How well do first-principles methods describe C16H12F16I2N2 (P-1)?

Volume
- calculated, r2SCAN+rVV10: 11.54 Å³/atom
- experiment: 12.42 Å³/atom (200 K, diffraction)